DFT results

GaInS3 (10-10) surface [R32], 3.7 Å film by HSE06@PBE => calculated minimum direct energy gap 2.965 eV [measured: bulk GaInS3 (P61): band gap 2.73 eV (imaging spectroscopic ellipsometry)]
Hf2ZrTiN4Br4 [Fmm2], sheet, 1 layer by SCAN => m_e* 0.37 m_e
Zr2TeSSe2, sheet by r2SCAN+rVV10 (remark: doubtful: the step to a band edge, which was taken from another method's bands, may not hold here) => ionization potential (IP) 5.22 eV
ZnHg2Mg2Te5 (010) surface [Cm], 9.0 Å film by WC => electron affinity χ 3.88 eV
Cd2Cu3Co3N2 [P-4m2] by MACE-MPA-0 (machine-learned potential) => formation energy per atom 0.19 eV per atom
GaInNSb (11-20) surface [P3m1], 7.8 Å film by DFT-PBEsol => ionization potential (IP) 4.56 eV
Mg2Ge2As3P [C2] by SevenNet-0 (machine-learned potential) => formation energy per atom -0.30 eV per atom
rock-salt CsCl [Fm-3m], (110) surface, 4.9 Å film by PBEsol+D3(BJ) => electron affinity χ 1.16 eV